Simulation summary

FeCo4 in I4/m, (110) surface, 13.2 Å film by r²SCAN -> electronic DOS in a window of about ±0.2 eV centered on the Fermi energy 0.790 states/eV per atom, degree of spin polarisation around E_F -66.61 %, maximum spin magnetic moment on a single atom 2.994 μB
hexagonal vanadium disilicide by RPA@r2SCAN -> formation enthalpy -0.40 eV atom⁻¹ [lab value: formation enthalpy -30 kcal/mol (298 K)]
trigonal Ti2ZrTe6 in P-31m by r2SCAN+rVV10 -> volume 28.7 Å³ per atom
tetragonal RhTi2 in I4/mmm, substitutional lithium impurity at the rhodium site, 1/9 substitution by SG4 -> substitutional energy 2.28 eV
monoclinic RbGeFBr2 in P2_1/m, substitutional indium impurity at the germanium site, 1/6 substitution by GGA-PBEsol -> substitutional energy 0.44 eV
Rh4Pt5, (110) film, about 12 Å thick ({100} on the underlying cubic axes), with Pd for the outermost Pt by HSE06 -> theoretical bandgap energy 0.00 eV
TiTaMo4 in Cmmm, (010) surface, 4.8 Å film by r²SCAN -> work function 3.63 eV
InFeZr2, thin (110)-oriented layer, approximately 9 Å thick, indexed in the ordered unit cell, with Sn on the outermost In sites by HSE06 -> electronic DOS in a window of about ±0.2 eV centered on the Fermi energy 0.522 states/eV per atom
tetragonal CaB2C2(100) slab in I4/mcm, t_film = 8.0 Å by HSE06 -> surface energy σ 2.44 J/m²
CdS in Cm by HSE06 -> theoretical bandgap energy 2.22 eV [lab value: CdS (phase not stated): band gap 2.4 eV (bulk macrocrystals)]
monoclinic Zn3SSe2(010) slab in Cc, t_film = 17.6 Å by r2SCAN+D3(BJ)+SOC -> ionization potential 5.97 eV
Y8Co3IrPd2 in Pm by PET-OMat-S (machine-learned potential) -> Voigt–Reuss–Hill shear modulus 27.72 GPa, isotropic Young's modulus in the Voigt–Reuss–Hill (VRH) scheme 74.05 GPa, largest normal-mode wavenumber at the simulation cell's Brillouin-zone center 197.1 cm-1, enthalpy of mixing ΔH_mix from the R-3m end members Y4Ir2Pd and Y4Co2Pd 0.417 meV/atom, Poisson's ratio (Voigt–Reuss–Hill average) 0.336, isotropic aggregate V_P 4.035 km s⁻¹
tetragonal PtIrScMg in P4mm, substitutional cadmium impurity at the magnesium site, 1/8 substitution by r2SCAN+SOC -> electronic DOS in a window of about ±0.4 eV centered on the Fermi energy 0.232 states/eV per atom
tetragonal Rh4ScLa2P3 in P-4m2, neutral lanthanum monovacancy, vs. pure elements, 30 atoms/cell by GGA-PBEsol -> ΔE_f 3.87 eV
tetragonal Al5Fe3 in P4/mmm by r²SCAN -> formation enthalpy -0.21 eV atom⁻¹
monoclinic GaAuS2(010) slab in Cc, t_film = 16.8 Å by HISS -> theoretical bandgap energy 2.84 eV
tetragonal Nb5Te4(101) slab in I4/m, t_film = 3.4 Å by SOGGA (remark: doubtful: it includes the strain energy of another functional's geometry) -> surface energy σ 1.38 J/m²
SrAg2In5 in Immm, (100) surface, 11.0 Å film by PET-MAD-S 1.6 (machine-learned potential) -> surface energy σ 0.63 J/m²
rhombohedral Cd6MgSe6Te in R3m, neutral cadmium monovacancy (site 5 of 6), vs. pure elements, 42 atoms/cell by GGA-PBEsol -> ΔE_f 3.37 eV
trigonal Si11C in P3m1 by vdW-DF-cx -> electronic DOS in a window of about ±0.4 eV centered on the Fermi energy 0.081 states/eV per atom
cubic Rh5Sr8 in Pm-3m, neutral strontium monovacancy, cell size N_atoms = 26 by GGA-PBEsol -> electronic DOS in a window of about ±0.4 eV centered on the Fermi energy 0.608 states/eV per atom
tetragonal Ni5AsTe2 in I4/mmm, two-dimensional (2D) nanosheet, layer number N = 1 by rev-vdW-DF2 -> work function 4.29 eV
orthorhombic strontium pyroantimonate in Cmcm by rMS-RPBEl -> theoretical bandgap energy 0.00 eV [lab value: Sr2Sb2O7 (Imma): optical gap 4.3 eV (from a Tauc plot, at an unstated temperature, by diffuse reflectance, on a powder)]
triclinic manganese thiochromite in P-1, neutral sulfur monovacancy (4-fold site), vs. pure elements, 28 atoms/cell by GGA-PBEsol -> ΔE_f 2.64 eV